DFT results

r2SCAN gives Re$_2$LaB$_2$ in I4/mmm a density of 10.29 g/cm³, a mean distance to the nearest neighbour of 2.341 Å, a lattice constant a of 4.098 Å, a lattice constant c of 10.24 Å and a mean distance from the Re site to its 4 nearest neighbours of 2.136 Å. PBEsol predicts that PbMg$_4$ in P$\bar{3}$m1 (remark: without LO-TO splitting) has a highest zone-center phonon of 250 cm⁻¹. MACE-MPA-0 (machine-learned potential) predicts that Pt$_4$SmBa in F$\bar{4}$3m has a volume of 21 Å³ per atom. r2SCAN predicts that Co$_2$MnTa in P4/mmm (++− spin pattern) has a largest spin moment on one atom of 3.089 μB. PET-OMat-S (machine-learned potential) predicts that Zr5BSn3 in P63/mcm (+1% uniaxial strain along [1-100]) has an energy relative to the unstrained cell of 1.145 meV/atom and a uniaxial stress, positive in tension of 1.798 GPa. r2SCAN gives GaAlAg$_2$O$_4$ in R$\bar{3}$m a volume of 11 Å³ per atom. r2SCAN+D3(BJ) predicts that CO$_2$ phase I (3 GPa) has an electron effective mass of 0.75 electron masses. rVV10 gives C$_{28}$H$_{20}$F$_4$N$_6$ in P2$_1$/m (3 GPa) (remark: doubtful: the gap is so narrow that the bands may be crossed or inverted) a calculated band gap of 0.1 eV. Experimentally, C28H20F4N6 (P21/m) at ambient pressure has an optical gap of 0.81 eV (optical charge-transfer band). DD-r2SCANH gives PdCsO$_6$Br in P312 (in the CsPdO$_6$I lattice) a calculated band gap of 3.2 eV. HSE06 gives PbCd$_3$Se$_2$Te$_2$ in Fmm2 a calculated smallest direct gap of 2.185 eV and a hole mass (harmonic mean over directions) of 0.744 m_e. HSE06 gives Bi$_2$O$_2$Se in I4/mmm ([100] axis strained uniaxially by +0.75%) a volume of 18 Å³ per atom. As measured, unstrained Bi2O2Se (I4/mmm) has a volume of 18.49 Å³/atom (diffraction). r2SCAN gives CoHf$_2$ in I4/mcm a density of 13.02 g/cm³, a mean distance to the nearest neighbour of 2.670 Å, a lattice constant a of 6.206 Å, a lattice constant c of 5.508 Å and a mean distance from the Hf site to its 15 nearest neighbours of 3.125 Å. r2SCAN predicts that cubic TiO$_2$ in Fm$\bar{3}$m has a Poisson's ratio (Hill average) of 0.343. When TiO2 (phase not stated) is measured, the Poisson's ratio is 0.28 (polycrystal, 298 K). r2SCAN predicts that In$_2$BiLaO$_6$ in Pmn2$_1$ has an onset of strong absorption (10 per μm) of 3.839 eV, a reflectance at 589 nm of 16.27 %, a refractive index at 589 nm of 2.352, an extinction coefficient at 589 nm of 0.000, a refractive index at 193 nm of 2.254 and an extinction coefficient at 193 nm of 1.391. HSE06 predicts that Li3PSe4 in Pmn21 (-1.6% biaxial strain in the (010) plane) has a calculated smallest direct gap of 2.965 eV, an energy relative to the unstrained cell of 1.564 meV/atom and a mean in-plane stress, positive in tension of -0.676 GPa. vdW-DF3-opt2 predicts that Bi$_3$Ba$_2$Au$_8$Sb in Pm (remark: doubtful: it includes the strain energy of another functional's geometry) has a formation energy of -0.3 eV per atom. PBEsol gives LiTiIrSn in F-43m an electron effective mass of 0.88 electron masses. HSE06 gives PdK$_2$S$_2$ in Cmc2$_1$ a calculated smallest direct gap of 2.733 eV. rVV10 predicts that Pt$_6$MnTa in P4/mmm has a density of states within about 0.2 eV of the Fermi level of 0.532 states/eV per atom, a spin polarisation near the Fermi level of 17.18 %, a shear modulus (Hill average) of 94.44 GPa, a Young's modulus (Hill average) of 248.2 GPa, an elastic constant C11 of 360.1 GPa and an elastic constant C12 of 122.6 GPa. PBEsol gives Ni$_2$Fe$_2$Co$_3$Mn in P$\bar{4}$m2 (remark: not the ground state) a shear modulus (Hill average) of 121.6 GPa, a Young's modulus (Hill average) of 319.5 GPa, an elastic constant C11 of 377.9 GPa, an elastic constant C12 of 241.1 GPa, an elastic constant C13 of 238.1 GPa and an elastic constant C33 of 384.0 GPa. HSE06 predicts that Heusler AlCo$_2$Nb has a magnetic moment of 0.5 μB per atom. When AlCo2Nb (Fm-3m) is measured, the saturation moment per atom is 0.338 μB (L2_1). HSE06 gives UPd4Al in F-43m a calculated band gap of 0.0 eV. EAM (force field) gives FePd$_3$Co$_2$ in Pmm2 ([001] axis strained uniaxially by -1%) a volume of 13 Å³ per atom. r2SCAN predicts that W3MoO12 in Pmm2 (at 12 GPa) has a volume of 13 Å³ per atom.